Q: What does PBE+D3(BJ) give for Ga2TeSe (R3m)?
A: The lattice constant a is 3.939 Å, the lattice constant c is 24.30 Å, the density is 5.279 g/cm³, the mean distance to the nearest neighbour is 2.517 Å and the mean spacing of the layers is 8.101 Å.

Task: estimate the PBE result for K4ZnAs2 (R-3m).
Answer: lattice constant a 5.789 Å and lattice constant c 27.14 Å
In experiments on it, a = 5.753, c = 26.866 Å (293 K, diffraction).

Task: estimate the PBE result for Nb_Ta in TaMo2N3 (Pmm2, No. 25) (12.5% Nb).
Answer: lattice constant a 2.903 Å, lattice constant b 8.599 Å, lattice constant c 5.029 Å, mean distance from the doped site to its 6 nearest neighbours 2.211 Å and change in volume per atom -0.050 %

Q: What does r2SCAN give for Ge_Al (next to 8 Al and 4 Cu) in Cu2Al3 (I4/mmm, No. 139) (1 in 15)?
A: The lattice constant a is 2.741 Å, the lattice constant c is 18.40 Å, the mean distance from the doped site to its 12 nearest neighbours is 2.788 Å and the change in volume per atom is 0.491 %.